{"compound": "Cu3N", "space_group": "Pm-3m", "method": "B3LYP", "cell volume per atom [Å^3/atom]": 14.5, "measured": "volume 13.87 Å³/atom (diffraction)"}
{"compound": "NiVO4", "space_group": "C2/m", "method": "SevenNet-l3i5 (machine-learned potential)", "cell volume per atom [Å^3/atom]": 11.7}
{"compound": "B20 CoSi", "system": "[111] axis strained uniaxially by +2%", "method": "DFT (LDA)", "cell volume per atom [Å^3/atom]": 10.5}
{"compound": "Ni2Pd2Cu", "space_group": "Cmcm, No. 63", "method": "DFT (r2SCAN)", "cell volume per atom [Å^3/atom]": 12.6}
{"compound": "1T-NbS2", "system": "[11-20] axis strained uniaxially by -1%", "method": "GFN1-xTB (tight binding)", "cell volume per atom [Å^3/atom]": 15.3}
{"compound": "HgSiCl6", "space_group": "R-3", "method": "hybrid DFT (HSE06)", "cell volume per atom [Å^3/atom]": 23.0}
{"compound": "MnO4", "space_group": "P2/m, No. 10", "system": "in the ferromagnetic phase", "method": "rev-vdW-DF2", "cell volume per atom [Å^3/atom]": 10.3}
{"compound": "Ca5Ga2P4", "space_group": "Cmce, No. 64", "system": "at 6 GPa", "method": "DFT (PBEsol)", "cell volume per atom [Å^3/atom]": 22.9}
{"compound": "RuBi4Br2", "space_group": "I4/m, No. 87", "system": "under biaxial strain of +2% in the (110) plane", "method": "PET-OMat-S+D3(BJ) (machine-learned potential)", "remark": "doubtful: the cells may differ in a second way, such as a distortion that only some of them made, so their differences needn't come from the stated change", "cell volume per atom [Å^3/atom]": 30.4}
{"compound": "SiSeS", "space_group": "Pbcm, No. 57", "system": "Pbcm-type order, 67% pairs of dissimilar atoms", "method": "r²SCAN+D3(BJ)", "cell volume per atom [Å^3/atom]": 26.1}
{"compound": "ZrV5Cr2", "space_group": "I4/mmm", "method": "SevenNet-l3i5 (machine-learned potential)", "cell volume per atom [Å^3/atom]": 14.0}
{"compound": "NbW2Mo8", "space_group": "C2/m, No. 12", "system": "under biaxial strain of +1.2% in the (001) plane", "method": "DFT (PBEsol)", "cell volume per atom [Å^3/atom]": 15.7}